{"compound": "NiAs-type MoN", "system": "(0001)-plane biaxial strain: +1%", "method": "PBE", "out-of-plane strain ε_⊥ for the (0001) orientation [%]": -0.558}
{"compound": "BaWO3", "space_group": "Pm-3m", "method": "r²SCAN", "formation energy [eV per atom]": -2.59}
{"compound": "α-Ga2O3", "space_group": "R-3c", "system": "-1% biaxial strain in the (0001) plane", "method": "PBE", "computed E_g (direct) [eV]": 2.702, "lab value": "unstrained Ga2O3 (corundum, R-3c): smallest direct gap = 5.32 eV"}
{"compound": "cubic LaAlO3", "space_group": "Pm-3m", "system": "+0.8% uniaxial strain along [111]", "method": "r²SCAN", "strain energy [meV/atom]": 0.802, "axial stress under uniaxial loading (tensile positive) [GPa]": 3.171}
{"compound": "fcc Ag", "method": "PET-OMAD-S (machine-learned potential)", "longitudinal wave velocity of the polycrystalline aggregate [km/s]": 3.929, "transverse acoustic velocity v_T in polycrystalline form [km/s]": 1.940, "elastic Debye temperature θ_D [K]": 254.2, "lab value": "longitudinal speed of sound = 3.607 km/s (0.99 fine), transverse speed of sound = 1.59 km/s (polycrystal, 293 K), Debye temperature = 227 K (from the heat capacity)"}
{"compound": "hexagonal CuCoNi2", "space_group": "P-6m2, hexagonal", "method": "PET-OMat-S (machine-learned potential)", "formation energy [eV per atom]": 0.02}
{"compound": "CdHgCa2S4", "space_group": "P3m1", "method": "MACE-MPA-0 (machine-learned potential)", "mean atomic volume [A^3/atom]": 29.2}
{"compound": "trigonal Al3NSb2", "space_group": "P3m1, trigonal", "method": "PBE", "a-axis lattice constant [Å]": 3.974, "lattice parameter c [Å]": 10.07, "theoretical density [g/cm^3]": 4.081, "mean nearest-neighbour distance [Å]": 2.309, "shortest N–X distance (X in the first shell) [Å]": 1.873, "d_max from N to its first coordination shell [Å]": 1.873}
{"compound": "orthorhombic Na2SiO3", "space_group": "Cmc2_1, orthorhombic", "system": "(010)-plane biaxial strain: +2.4%", "method": "PBEsol+D3", "strain energy [meV/atom]": 4.771, "avg. in-plane stress (+ = tension) [GPa]": 2.460}
{"compound": "orthorhombic ordered Cd0.5Zn0.5S", "space_group": "Pmc2_1, orthorhombic", "method": "PET-MAD-S 1.6 (machine-learned potential)", "mean atomic volume [A^3/atom]": 22.3}
{"compound": "WMo2Si6", "space_group": "C222", "system": "-2.4% uniaxial strain along [001]", "method": "r²SCAN", "a-axis lattice constant [Å]": 4.617, "unit-cell parameter b [Å]": 7.991, "lattice parameter c [Å]": 6.431, "theoretical density [g/cm^3]": 7.618, "mean nearest-neighbour distance [Å]": 2.515, "shortest Si–X distance (X in the first shell) [Å]": 2.503}
{"compound": "orthorhombic NbW2MoSe8", "space_group": "Pmm2, orthorhombic", "system": "(010)-plane biaxial strain: +1.5%", "method": "GFN1-xTB (tight binding)", "remark": "doubtful: the average over energy may be far from the value at the Fermi level itself, and can even change the other way", "DOS within ~0.4 eV of E_F [states/eV per atom]": 0.311}
{"compound": "Sc3Zn2InO8", "space_group": "Cm", "method": "PBE", "mean atomic volume [A^3/atom]": 12.9}
{"compound": "γ-TiCu", "space_group": "P4/nmm", "system": "+0.75% uniaxial strain along [110]", "method": "PBEsol", "remark": "doubtful: the cell may not be fully relaxed", "mean atomic volume [A^3/atom]": 13.8, "lab value": "unstrained TiCu (P4/nmm): volume = 14.22 Å³/atom (diffraction)"}
{"compound": "orthorhombic TiNbGe4", "space_group": "F222, orthorhombic", "system": "(001)-plane biaxial strain: -3%", "method": "PBEsol", "mean atomic volume [A^3/atom]": 15.5}
{"compound": "Mg3ZnO4", "space_group": "Imm2", "system": "-1% uniaxial strain along [100]", "method": "PBE", "a-axis lattice constant [Å]": 3.479, "unit-cell parameter b [Å]": 8.608, "lattice parameter c [Å]": 6.105, "theoretical density [g/cm^3]": 3.674, "mean nearest-neighbour distance [Å]": 2.019, "shortest Mg–X distance (X in the first shell) [Å]": 2.011}
{"compound": "trigonal Ag2Sn3", "space_group": "P-3m1, trigonal", "method": "PBEsol", "remark": "doubtful: it includes the strain energy of another functional's geometry", "formation energy [eV per atom]": 0.07}
{"compound": "MnPS3", "space_group": "C2/m", "system": "+2.4% biaxial strain in the (001) plane", "method": "optB88-vdW", "net magnetic moment μ [μ_B/atom]": 0.00}
{"compound": "33R-SiC", "space_group": "R3m, rhombohedral", "method": "GFN1-xTB (tight binding)", "harmonic average of the effective mass of holes over crystal directions [m0]": 0.921, "lab value": "SiC (phase not stated): hole mass = 1 m_e (mean value)"}
{"compound": "tetragonal ordered Nb0.8Ta0.2N", "space_group": "I4/mmm, tetragonal", "method": "MACE-MPA-0 (machine-learned potential)", "elastic constant C44 [GPa]": 41.35, "Hill-averaged Poisson ratio": 0.381, "longitudinal wave velocity of the polycrystalline aggregate [km/s]": 6.648, "transverse acoustic velocity v_T in polycrystalline form [km/s]": 2.911, "elastic Debye temperature θ_D [K]": 439.3}
{"compound": "hexagonal ordered W0.5Mo0.5Te2", "space_group": "P-6m2, hexagonal", "system": "P = 4.5 GPa", "method": "rev-vdW-DF2", "a-axis lattice constant [Å]": 3.467, "lattice parameter c [Å]": 13.45, "theoretical density [g/cm^3]": 9.367, "mean nearest-neighbour distance [Å]": 2.712, "shortest W–X distance (X in the first shell) [Å]": 2.716, "d_max from W to its first coordination shell [Å]": 2.716}
{"compound": "monoclinic FeTi2S4", "space_group": "C2/m, monoclinic", "system": "ε_biax = +3% in the (001) plane, all other strains zero", "method": "PBEsol", "remark": "doubtful: the average over energy may be far from the value at the Fermi level itself, and can even change the other way", "DOS within ~0.2 eV of E_F [states/eV per atom]": 0.619}
{"compound": "RhCo4", "space_group": "I4/mmm", "method": "PBEsol", "mean atomic volume [A^3/atom]": 11.1}
{"compound": "trigonal Se", "space_group": "P3221", "system": "+2% uniaxial strain along [0001]", "method": "PBE+D3(BJ)", "remark": "doubtful: the gap is so narrow that the bands may be inverted", "electron effective mass [m0]": 0.06}
{"compound": "orthorhombic ordered Cd0.5Mg0.5S0.5Se0.5", "space_group": "Pmm2, orthorhombic", "method": "GW (G0W0 from PBE)", "computed bandgap energy [eV]": 2.62}
{"compound": "orthorhombic CaPbHf2O6", "space_group": "Amm2, orthorhombic", "method": "r²SCAN", "electron effective mass [m0]": 0.77}
{"compound": "rhombohedral CaGa2Sb2", "space_group": "R-3m, rhombohedral", "method": "PET-MAD-S 1.6 (machine-learned potential)", "shear modulus (VRH average) [GPa]": 25.51, "Young's modulus E in the Hill approximation [GPa]": 64.64, "elastic constant C11 [GPa]": 90.72, "elastic constant C12 [GPa]": 25.00, "elastic constant C13 [GPa]": 31.87, "elastic constant C33 [GPa]": 61.35}
{"compound": "GaBAsSb", "space_group": "P3m1", "method": "PBE", "elastic constant C33 [GPa]": 169.5, "elastic constant C44 [GPa]": 39.27}
{"compound": "tetragonal SrAl2HfO6", "space_group": "P4/mmm, tetragonal", "method": "PBEsol", "shear modulus (VRH average) [GPa]": 141.4, "Young's modulus E in the Hill approximation [GPa]": 346.0, "elastic constant C11 [GPa]": 380.6, "elastic constant C12 [GPa]": 140.8, "elastic constant C13 [GPa]": 111.6}
{"compound": "HfNbN2", "space_group": "P4/mmm", "system": "on the lattice of HfVN2", "method": "LDA", "computed bandgap energy [eV]": 0.00}
{"compound": "Mg2Cd4Se3Te3", "space_group": "P3m1", "system": "-1.6% uniaxial strain along [11-20]", "method": "PBEsol", "harmonic average of the effective mass of holes over crystal directions [m0]": 0.224, "strain energy [meV/atom]": 1.053, "axial stress under uniaxial loading (tensile positive) [GPa]": -0.649}
{"compound": "trigonal CoNi2Ge6", "space_group": "P-3m1, trigonal", "method": "SevenNet-0 (machine-learned potential)", "remark": "without LO-TO splitting", "highest phonon wavenumber at q = 0 (without LO–TO splitting) [cm⁻¹]": 236}